Simulation summary

1. TiAl2CaO6 in P4/mmm: MACE-MPA-0 (machine-learned potential) GH 114.8 GPa, isotropic Young's modulus in the Voigt–Reuss–Hill (VRH) scheme 286.1 GPa, elastic tensor component C11 347.8 GPa, elastic tensor component C12 114.0 GPa, elastic tensor component C13 98.90 GPa, elastic tensor component C33 366.8 GPa
2. TlSe-type InGaSe2 in I4/mcm, -1.5% biaxial strain in the (110) plane: r²SCAN unit-cell edge length a 8.111 Å, lattice constant c 6.236 Å, density 5.547 g/cc, average nearest-neighbor distance 2.599 Å, shortest Ga–X distance (X in the first shell) 2.424 Å, longest Ga bond length in the first coordination shell 2.429 Å [experiment: unstrained InGaSe2 (I4/mcm): a = 8.051, c = 6.317 Å (X-ray diffraction)]
3. vacancy-ordered double perovskite Cs2SnCl6 in Fm-3m: GGA-PBEsol conduction-band effective mass 0.55 m0
4. K2HfF6 in C2/c, +2% biaxial strain in the (001) plane: LDA theoretical bandgap 6.64 eV
5. ZnSr2H6 in I4/mmm: PET-MAD-S 1.6 (machine-learned potential) (remark: without LO-TO splitting) maximum zone-center phonon frequency (no LO-TO splitting) 1432 cm-1
6. ordered AlAs0.25Sb0.75 in R3m, (0001)-plane biaxial strain: +1%: PET-OMat-S+D3(BJ) (machine-learned potential) cell volume per atom 27.9 Å³/atom
7. ordered Sn0.5Ge0.5N in I-42d, pressurized to 16 GPa: GGA-PBEsol electronic DOS in a window of about ±0.2 eV centered on the Fermi energy 0.034 states/eV per atom
8. RuWO4 in Cmmm, +2% biaxial strain parallel to (010), zero out-of-plane strain: GGA-PBEsol average nearest-neighbor distance 1.978 Å, shortest Ru–X distance (X in the first shell) 2.007 Å, longest Ru bond length in the first coordination shell 2.057 Å
9. VInP2I2 in P-6m2: PBE+D3(BJ) electronic DOS in a window of about ±0.2 eV centered on the Fermi energy 0.460 states/eV per atom
10. elemental selenium in C2/m, pressurized to 3 GPa: r²SCAN cell volume per atom 21.8 Å³/atom [experiment: Se (P21/c) at ambient pressure: volume 28.47 Å³/atom (173 K, diffraction)]
11. LiPd in P-6m2: GGA-PBEsol cell volume per atom 13.5 Å³/atom [experiment: volume 13.70 Å³/atom (diffraction)]
12. ThBi2 in P4/nmm, at 4 GPa: BLYP electronic DOS in a window of about ±0.2 eV centered on the Fermi energy 0.404 states/eV per atom
13. SnNa2MgSe4 in C2/m: GGA-PBEsol cell volume per atom 23.4 Å³/atom
14. hexagonal Laves phase Fe2Sc, +2% biaxial strain parallel to (0001), zero out-of-plane strain: PET-OMat-S (machine-learned potential) strain energy Es 7.385 meV/atom, mean in-plane stress (negative in compression) 4.315 GPa
15. IrMoGe2 in P2_1: rVV10 (remark: doubtful: it includes the strain energy of another functional's geometry) enthalpy of formation -0.05 eV atom⁻¹
16. ordered ZnS0.5Se0.5 in P3m1, (0001)-plane biaxial strain: -4.5%: GGA-PBE conduction-band effective mass 0.14 m0
17. Co8W2NbTi in P3m1: PET-OMat-S (machine-learned potential) lowest zone-centre optic mode frequency (negative when imaginary) 27.79 cm-1
18. barium hypomanganate in R-3m: revPBE maximum local spin moment 1.582 Bohr magnetons
19. iron monosilicide in P6_3/mmc, starting prototype: NiAs: GGA-PBE cell volume per atom 11.6 Å³/atom
20. Zn3SSeTe in P3m1, (0001)-plane biaxial strain: -1%: MACE-MPA-0 (machine-learned potential) cell volume per atom 24.1 Å³/atom
21. MoSTe, freestanding sheet, εxx = +2%, other strain components zero, x ∥ shortest lattice vector: r²SCAN hole effective mass (harmonic mean over directions) 2.527 m0, strain energy Es 4.218 meV/atom, 2D uniaxial stress σ (positive in tension) 2.022 N/m
22. ordered Mg0.5Hg0.5B2C2 in P2/m: GGA-PBEsol electronic DOS in a window of about ±0.2 eV centered on the Fermi energy 0.293 states/eV per atom
23. ordered In0.25Sc0.5Al0.25N in P-4m2: r²SCAN incompressibility 157 GPa
24. Ti6CN5 in P2/m, strained +3.38% in shear between [010] and [100]: GFN1-xTB (tight binding) strain energy Es 3.697 meV/atom, tangential stress 3.725 GPa
25. CuAgGeS3 in Cm: GGA-PBE lowest zone-centre optic mode frequency (negative when imaginary) 41.36 cm-1
26. Hf4CN3 in Cmmm: rev-vdW-DF2 electronic DOS in a window of about ±0.2 eV centered on the Fermi energy 0.269 states/eV per atom
27. CuLi2I3 in P-3m1: GGA-PBEsol incompressibility 30 GPa
28. PtFe5 in Cmmm: GGA-PBEsol DOS at the Fermi level 0.593 states/eV per atom, DOS spin polarization near EF -52.37 %, maximum local spin moment 2.712 Bohr magnetons
29. Zn4CuMgO6 in P3m1: MACE-MPA-0 (machine-learned potential) enthalpy of formation -1.59 eV atom⁻¹
30. ordered W0.25Mo0.75S0.75Se1.25 in P3m1, (0001)-plane biaxial strain: -3.6%: PET-OMat-S+D3(BJ) (machine-learned potential) strain energy Es 38.04 meV/atom, mean in-plane stress (negative in compression) -9.399 GPa
31. beta′-RuNb, pressurized to 10 GPa: GGA-PBEsol unit-cell edge length a 2.992 Å, lattice constant c 3.325 Å, density 10.82 g/cc, average nearest-neighbor distance 2.691 Å, shortest Ru–X distance (X in the first shell) 2.691 Å, longest Ru bond length in the first coordination shell 3.325 Å [experiment: RuNb (P4/mmm) at ambient pressure: a = 3.053, c = 3.408 Å (diffraction)]
32. moly disulfide, freestanding sheet, uniaxial strain of +1.6% in the sheet plane, transverse to the shortest primitive vector: GGA-PBE theoretical smallest direct gap 1.597 eV